Simulation summary

## Z-phase NbCrN
DFT-HSE06 results
lowest optical phonon at the zone centre (negative if imaginary): 146.5 cm⁻¹

## TiCuZnAl (F-43m)
DFT-PBEsol results
bulk modulus: 131 GPa

## CsRb2Ir3Te6 (Cm)
DFT-PBEsol results
remark: doubtful
electron effective mass: 0.25 m_e

## TiMoCAs (P-6m2)
DFT-r2SCAN results
volume: 13.2 Å³/atom

## CuPN2 (I-42d), -0.8% biaxial strain in the (110) plane
r²SCAN-L results
energy relative to the unstrained cell: 1.710 meV/atom
mean in-plane stress, positive in tension: -3.263 GPa

## CaAuAs (P-6m2), uniaxial strain ∥ [1-100]: +1.5%
DFT-r2SCAN results
density of states within about 0.2 eV of the Fermi level: 0.230 states/eV per atom
mean Fermi velocity: 4.312 10⁵ m/s
energy relative to the unstrained cell: 1.413 meV/atom
uniaxial stress, positive in tension: 1.292 GPa

## ScRuRhGa (F-43m)
PBEsol+DMFT results
largest lasting moment of a d shell in the paramagnet: 0.104 μB
largest instantaneous moment of a d shell: 1.432 μB
mass enhancement of the quasiparticles: 1.106

## CoNi2Cu (P4/mmm), on the lattice of CoPt2Cu
DFT (LDA) results
density of states within about 0.2 eV of the Fermi level: 1.097 states/eV per atom
mean Fermi velocity: 2.726 10⁵ m/s
spin polarisation near the Fermi level: -65.92 %
largest spin moment on one atom: 1.839 μB

## LiSr2AgO4 (P4/mmm), uniaxial strain ∥ [001]: -1.5%
HSEsol results
volume: 13.2 Å³/atom

## PtAl4Ga (P4/mmm)
HSE12s results
remark: without LO-TO splitting
highest zone-center phonon: 327 cm-1

## SrPb2Br5Cl (Cm), on the lattice of CaPb2Br5Cl
DFT-PBEsol results
lowest optical phonon at the zone centre (negative if imaginary): 20.94 cm⁻¹
mean electronic relative permittivity: 4.401
long-wavelength refractive index (mean over directions): 2.098

## Hg2Zn5STe6 (R3m)
rev-vdW-DF2 results
remark: doubtful: it includes the strain energy of another functional's geometry
formation energy: -0.33 eV/atom

## LuScAu2O6 (P2/m)
DFT-HSE06 results
calculated smallest direct gap: 1.972 eV

## ZrPd2Ag (I4/mmm)
AM05 results
density of states within about 0.2 eV of the Fermi level: 0.382 states/eV per atom
mean Fermi velocity: 5.309 10⁵ m/s

## V10AgAu (C2/m)
MACE-MPA-0 (machine-learned potential) results
formation energy: 0.09 eV/atom

## 2H-CuAlO2, -2% isotropic strain within the (11-20) plane
DFT-r2SCAN results
strain normal to the (11-20) plane: 1.172 %

## ordered ZnS0.5Se0.25Te0.25 (Amm2)
DFT-HSE06 results
calculated smallest direct gap: 1.754 eV

## ordered In0.2Ga0.4Al0.4Sb (I-4m2)
MS-B86bl results
volume: 30.9 Å³/atom

## anatase TiO2 (I41/amd), -0.75% uniaxial strain along [100]
DFT-PBEsol results
remark: without LO-TO splitting
highest zone-center phonon: 631 cm-1
experiment: unstrained TiO2 (anatase, I41/amd): highest zone-centre phonon = 639 cm⁻¹ (powder, Raman)

## LaCu4In (Cmmm)
DFT-r2SCAN results
resistivity at 300 K: 21.2 μΩ cm

## ordered ZnS0.8Te0.2 (P3m1), uniaxial strain ∥ [1-100]: -1%
DFT-PBEsol results
lowest optical phonon at the zone centre (negative if imaginary): 22.31 cm⁻¹

## Mg2Zn3CdSe4Te2 (P1)
DFT-PBEsol results
formation energy: -0.72 eV/atom

## TaAu2 (P21/m)
PET-OMat-S (machine-learned potential) results
highest zone-centre vibration of the computed cell: 155.1 cm⁻¹

## YAgS2 (P-421m)
HSE12s results
calculated band gap: 2.29 eV

## PdPtAuCu2 (Cm)
DFT-HSE06 results
volume: 14.4 Å³/atom

## PtCu2Al3 (Cmmm)
DFT (LDA) results
remark: doubtful: it includes the strain energy of another functional's geometry
formation energy: -0.47 eV/atom

## MoGe (Cmcm), in the unit cell of MoSi
mBEEF results
density of states within about 0.2 eV of the Fermi level: 0.487 states/eV per atom
mean Fermi velocity: 3.742 10⁵ m/s

## Sn2TeS6 (P-31m)
PBEsol+D3(BJ) results
remark: doubtful: the gap is so narrow that the bands may be inverted
hole mass (harmonic mean over directions): 0.411 m_e

## ordered Rb1.5K0.5S (P-4m2)
DFT-PBEsol results
elastic Debye temperature: 174.2 K

## In4NAs3 (R3m), -2.4% isotropic strain within the (0001) plane
DFT-HSE06 results
density of states within about 0.2 eV of the Fermi level: 0.070 states/eV per atom
energy relative to the unstrained cell: 11.68 meV/atom
mean in-plane stress, positive in tension: -3.183 GPa

## Cu2ZnTiS4 (I-42m)
N12 results
remark: doubtful
static dielectric constant: 13.3

## CdIn4P4Se (R3m), +2.4% shear strain between [1-100] and [11-20]
DFT-HSE06 results
mean distance to the nearest neighbour: 2.548 Å
shortest distance from P to its first shell of neighbours: 2.516 Å
longest distance from P to its first shell of neighbours: 2.577 Å